DFT results

| crystal | symmetry | system | method | remark | result | expt. |
|---|---|---|---|---|---|---|
| La2ScAlO6 | P4/mmm | - | DFT (PBEsol) | - | calculated density 6.208 g/cc; average nearest-neighbour interatomic distance 2.068 Å; cell length a 3.928 Å; unit-cell edge length c 7.725 Å; ⟨d_NN⟩ (Sc site, 6-fold coordination) 1.993 Å | - |
| InGa2As3 | Imm2, #44 | - | DFT (PBE) | - | calculated density 5.175 g/cc; average nearest-neighbour interatomic distance 2.517 Å; cell length a 4.164 Å; b lattice parameter 12.50 Å; unit-cell edge length c 5.905 Å; ⟨d_NN⟩ (As site, 4-fold coordination) 2.555 Å | - |
| BaSrTi2O6 | Fm-3m | -1.5% biaxial strain in the (001) plane | DFT (PBE) | - | calculated density 5.575 g/cc; average nearest-neighbour interatomic distance 2.135 Å; shortest bond length from Sr to its first coordination sphere 2.775 Å; longest Sr–neighbour distance in the first coordination sphere 2.812 Å; lattice strain perpendicular to the (001) planes 1.095 % | - |
| ordered Zn0.25Cd0.75O | P-43m, #215 | uniaxial [001] strain of +1.5% | r2SCAN meta-GGA | - | calculated density 6.366 g/cc; average nearest-neighbour interatomic distance 2.068 Å; shortest bond length from Cd to its first coordination sphere 2.204 Å; longest Cd–neighbour distance in the first coordination sphere 2.205 Å; strain averaged over the two transverse directions -0.705 % | - |
| Ti2PtAg | P4/mmm, #123 | - | DFT (PBEsol) | - | calculated density 10.58 g/cc; average nearest-neighbour interatomic distance 2.755 Å; cell length a 2.793 Å; unit-cell edge length c 8.027 Å; ⟨d_NN⟩ (Ag site, 14-fold coordination) 3.013 Å | - |
| TaGeC2 | P3m1, #156 | P3m1-ordered, unlike-pair fraction 38% | DFT-LDA | - | calculated density 9.060 g/cc; average nearest-neighbour interatomic distance 2.005 Å; cell length a 3.250 Å; unit-cell edge length c 22.25 Å | - |
| VSi2C3 | P3m1, #156 | - | DFT (PBE) | - | calculated density 3.640 g/cc; average nearest-neighbour interatomic distance 1.908 Å; cell length a 3.119 Å; unit-cell edge length c 15.50 Å; ⟨d_NN⟩ (V site, 4-fold coordination) 1.949 Å | - |
| Fe3IrPt3Ni | P2/m | - | DFT (PBEsol) | - | calculated density 15.73 g/cc; average nearest-neighbour interatomic distance 2.576 Å; cell length a 4.622 Å; b lattice parameter 2.666 Å; unit-cell edge length c 8.725 Å; β angle of the conventional unit cell 99.69 ° | - |
| Pt3Au2CuSn6 | P-3m1, #164 | - | DFT (PBE) | - | calculated density 11.26 g/cc; average nearest-neighbour interatomic distance 2.747 Å; cell length a 4.238 Å; ⟨d_NN⟩ (Pt site, 8-fold coordination) 2.773 Å | - |
| NbWHf2O8 | Cm, #8 | - | r2SCAN meta-GGA | - | calculated density 8.114 g/cc; average nearest-neighbour interatomic distance 1.992 Å; cell length a 10.50 Å; b lattice parameter 4.088 Å; unit-cell edge length c 7.810 Å; β angle of the conventional unit cell 111.6 ° | - |
| Pd8Pb3Si | P-6m2, #187 | - | r2SCAN meta-GGA | - | calculated density 11.99 g/cc; average nearest-neighbour interatomic distance 2.628 Å; cell length a 4.522 Å; unit-cell edge length c 11.74 Å; mean first-shell distance at the Pb site 2.880 Å | - |
| CoMn | R-3m, #166 | - | DFT (PBEsol) | doubtful | calculated density 9.404 g/cc; average nearest-neighbour interatomic distance 2.413 Å; cell length a 2.413 Å; unit-cell edge length c 11.96 Å; ⟨d_NN⟩ (Mn site, 12-fold coordination) 2.423 Å | - |
| InAlGaAs3 | Cm, #8 | - | DFT (PBE) | - | calculated density 4.730 g/cc; average nearest-neighbour interatomic distance 2.513 Å; cell length a 15.42 Å; b lattice parameter 4.153 Å; unit-cell edge length c 9.945 Å; β angle of the conventional unit cell 105.8 ° | - |
| Zn6SeSTe4 | P3, #143 | - | r2SCAN meta-GGA | - | calculated density 5.410 g/cc; average nearest-neighbour interatomic distance 2.484 Å; cell length a 7.234 Å; unit-cell edge length c 6.866 Å; ⟨d_NN⟩ (Zn site, 4-fold coordination) 2.568 Å | - |
| Sc2Ge2Se5 | P-3m1, #164 | - | rev-vdW-DF2 | - | calculated density 4.968 g/cc; average nearest-neighbour interatomic distance 2.711 Å; cell length a 3.909 Å; unit-cell edge length c 15.92 Å; mean first-shell distance at the Se site 2.767 Å | - |
| NbTi2Ni2Si3 | Pm, #6 | - | DFT (PBEsol) | - | calculated density 5.904 g/cc; average nearest-neighbour interatomic distance 2.386 Å; cell length a 4.449 Å; b lattice parameter 3.495 Å; unit-cell edge length c 7.076 Å; β angle of the conventional unit cell 93.94 ° | - |
| 2H-WSe2 | - | - | rev-vdW-DF2 | - | calculated density 9.178 g/cc; average nearest-neighbour interatomic distance 2.546 Å; cell length a 3.302 Å; unit-cell edge length c 13.10 Å; ⟨d_NN⟩ (Se site, 3-fold coordination) 2.546 Å | density = 9 g/cm³ (hexagonal), a = 3.286 Å (2H) |
| InB2N3 | C2/m, #12 | - | rVV10 | - | calculated density 4.400 g/cc; average nearest-neighbour interatomic distance 1.565 Å; cell length a 13.48 Å; b lattice parameter 2.691 Å; unit-cell edge length c 8.585 Å; β angle of the conventional unit cell 120.1 ° | - |
| KLaHf2O6 | Amm2, #38 | - | r2SCAN meta-GGA | - | calculated density 7.546 g/cc; average nearest-neighbour interatomic distance 2.191 Å; cell length a 8.269 Å; b lattice parameter 5.785 Å; unit-cell edge length c 5.805 Å; mean first-shell distance at the La site 2.626 Å | - |
| In3Ge2 | C2/m, #12 | - | DFT (PBE) | - | calculated density 6.728 g/cc; average nearest-neighbour interatomic distance 3.072 Å; cell length a 17.76 Å; b lattice parameter 3.903 Å; unit-cell edge length c 3.557 Å; β angle of the conventional unit cell 101.3 ° | - |
| BiI | P63/mmc, #194 | - | PBE+D3(BJ) | - | calculated density 6.103 g/cc; average nearest-neighbour interatomic distance 3.225 Å; cell length a 5.720 Å; unit-cell edge length c 6.450 Å; d_min(Bi–any atom) 3.225 Å | - |
| zinc-blende InN | - | biaxial ε_∥ = -2%, (001) plane | DFT (PBEsol) | - | calculated density 7.031 g/cc; average nearest-neighbour interatomic distance 2.147 Å; shortest bond length from In to its first coordination sphere 2.147 Å; longest In–neighbour distance in the first coordination sphere 2.147 Å; lattice strain perpendicular to the (001) planes 2.626 % | unstrained InN (cubic, F-43m): density = 6.97 g/cm³ (X-ray) |
| L12 Fe3Ge | - | uniaxial [110] strain of -1% | DFT (PBEsol) | - | calculated density 8.597 g/cc; average nearest-neighbour interatomic distance 2.518 Å; shortest bond length from Fe to its first coordination sphere 2.518 Å; longest Fe–neighbour distance in the first coordination sphere 2.547 Å; strain averaged over the two transverse directions 0.340 % | - |
| γ′-NbCo3 | - | - | DFT (PBEsol) | - | calculated density 9.732 g/cc; average nearest-neighbour interatomic distance 2.534 Å; cell length a 3.583 Å; ⟨d_NN⟩ (Co site, 12-fold coordination) 2.534 Å | - |
| ordered Sn0.5Si0.5SeF | Pmn21, #31 | - | rev-vdW-DF2 | - | calculated density 4.205 g/cc; average nearest-neighbour interatomic distance 2.097 Å; cell length a 4.930 Å; b lattice parameter 9.405 Å; unit-cell edge length c 5.837 Å; mean first-shell distance at the Se site 2.432 Å | - |
| PtSi2C2Sn | P3m1 | - | rev-vdW-DF2 | - | calculated density 7.954 g/cc; average nearest-neighbour interatomic distance 2.030 Å; cell length a 3.102 Å; unit-cell edge length c 9.871 Å; mean first-shell distance at the Pt site 2.363 Å | - |
| zinc-blende CdTe | - | - | DFT (PBEsol) | - | calculated density 5.822 g/cc; average nearest-neighbour interatomic distance 2.812 Å; cell length a 6.494 Å; ⟨d_NN⟩ (Te site, 4-fold coordination) 2.812 Å | density = 5.86 g/cm³ (300 K), a = 6.482 Å (zinc blende) |
| Au2Ag3Pd3In2 | Pm, #6 | Pm-ordered, unlike-pair fraction 42% | DFT (PBEsol) | - | calculated density 12.38 g/cc; average nearest-neighbour interatomic distance 2.759 Å; cell length a 5.210 Å; b lattice parameter 2.951 Å; unit-cell edge length c 11.21 Å; β angle of the conventional unit cell 99.52 ° | - |
| RhSn | P213, #198 | uniaxial [110] strain of -1% | r2SCAN meta-GGA | - | calculated density 10.75 g/cc; average nearest-neighbour interatomic distance 2.689 Å; shortest bond length from Rh to its first coordination sphere 2.684 Å; longest Rh–neighbour distance in the first coordination sphere 3.192 Å; strain averaged over the two transverse directions 0.335 % | - |
| Zr3Co2Ni2Si5 | Pmm2 | - | DFT (PBE) | - | calculated density 5.707 g/cc; average nearest-neighbour interatomic distance 2.434 Å; cell length a 4.017 Å; b lattice parameter 4.028 Å; unit-cell edge length c 11.68 Å; ⟨d_NN⟩ (Zr site, 10-fold coordination) 2.752 Å | - |
| ordered Ga0.5In0.5Bi | P3m1, #156 | - | DFT (PBE) | - | calculated density 6.820 g/cc; average nearest-neighbour interatomic distance 2.839 Å; cell length a 4.684 Å; unit-cell edge length c 7.720 Å; ⟨d_NN⟩ (In site, 4-fold coordination) 2.928 Å | - |
| delta′-NbN | - | optimized from the NiAs prototype | DFT (PBE) | - | calculated density 8.136 g/cc; average nearest-neighbour interatomic distance 2.239 Å; cell length a 2.932 Å; unit-cell edge length c 5.862 Å; d_min(Nb–any atom) 2.239 Å | a = 2.968, c = 5.548 Å (hexagonal); NbN (phase not stated): density = 8470 kg/m³, or 8.47 g/cm³ |